First-principles data

Calculations on CaU2O2Cl10 (No. 2) with r²SCAN+rVV10 yield an enthalpy of formation of -2.22 eV per atom.

With r²SCAN+rVV10, we obtain for AlSeBr7 (No. 7) an enthalpy of formation of -0.66 eV per atom.

With r²SCAN+rVV10, we obtain for Cu3In3Al2As2Se6 (I-43m) an enthalpy of formation of -0.57 eV per atom.

Calculations on ZrGeTe4 (Cmc21) with vdW-DF-cx yield an enthalpy of formation of -0.53 eV per atom.

Calculations on Mg2Al2O5 (No. 12) with HSE06 yield an enthalpy of formation of -2.97 eV per atom.

Calculations on Lu6Y6Ni2CuGa3Ge6 (No. 6) with r2SCAN yield an enthalpy of formation of -0.76 eV per atom.

Calculations on layered LiCrO2 with r2SCAN yield an enthalpy of formation of -2.44 eV per atom.

Calculations on UVO5 (Pbcm) with r²SCAN+U yield an enthalpy of formation of -2.91 eV per atom.

Calculations on MgNiAs (No. 62) with r²SCAN+rVV10 yield an enthalpy of formation of -0.50 eV per atom.

Calculations on Al15WO24 (No. 155) with r2SCAN yield an enthalpy of formation of -3.16 eV per atom.

With HSEsol, we obtain for Tl2Mg24Te13Se13 (No. 146) an enthalpy of formation of -1.10 eV per atom.

With r2SCAN, we obtain for pyrochlore Cd2Ir2O7 an enthalpy of formation of -1.04 eV per atom.

Calculations on InNHCl (No. 31) with HSE06+D3 yield an enthalpy of formation of -0.65 eV per atom.

Calculations on Pt4AgSn5 (No. 63) with r2SCAN yield an enthalpy of formation of -0.46 eV per atom.

With r2SCAN, we obtain for K24Ir8O33 (No. 35) an enthalpy of formation of -1.37 eV per atom.

With r2SCAN, we obtain for W8TcSi (No. 99) an enthalpy of formation of -0.03 eV per atom.

Calculations on HgZn15 (No. 187) with r²SCAN+rVV10 yield an enthalpy of formation of 0.03 eV per atom.

Calculations on AlZr3Si2Se3 (Pmmn) with r2SCAN yield an enthalpy of formation of -1.15 eV per atom.

With r²SCAN+rVV10, we obtain for FeInTeO6 (P321) an enthalpy of formation of -1.57 eV per atom.

Calculations on Al4CO4 (No. 36) with r²SCAN+rVV10 yield an enthalpy of formation of -2.54 eV per atom. Experimentally, Al4CO4 (Cmc21) has a formation enthalpy of -2303 kJ/mol (powder, 298.15 K, vapour pressure measurements).

Calculations on LiMgVO4 (No. 148) with r²SCAN+U yield an enthalpy of formation of -2.64 eV per atom.

Calculations on SrPbS2 (R-3m) with r²SCAN+rVV10 yield an enthalpy of formation of -1.57 eV per atom.

Calculations on KB4N4 (No. 166) with r²SCAN+rVV10 yield an enthalpy of formation of -1.20 eV per atom.

With HSE06, we obtain for SnGe2O6 (No. 136) an enthalpy of formation of -1.66 eV per atom.

Calculations on Li2PuGe2 (No. 139) with r2SCAN yield an enthalpy of formation of -0.52 eV per atom.

With r2SCAN, we obtain for BaRh2Se4 (No. 11) an enthalpy of formation of -1.02 eV per atom.

With r2SCAN, we obtain for Zr3Bi2N2 (No. 166) an enthalpy of formation of -1.19 eV per atom.

With r²SCAN+rVV10, we obtain for HgGaS2Cl (No. 36) an enthalpy of formation of -0.74 eV per atom.

Calculations on PbLu5Y6O18 (No. 1) with r2SCAN yield an enthalpy of formation of -3.56 eV per atom.

With r²SCAN+rVV10, we obtain for RbCu2TaTe4 (No. 40) an enthalpy of formation of -0.53 eV per atom.

With r2SCAN, we obtain for Pt3Si (No. 63) an enthalpy of formation of -0.60 eV per atom. Measurements on Pt3Si (phase not stated) find a formation enthalpy of -211 kJ/mol, or -0.546 eV/atom (298 K).

With HSE06+D3, we obtain for NaGeP (No. 160) an enthalpy of formation of -0.33 eV per atom.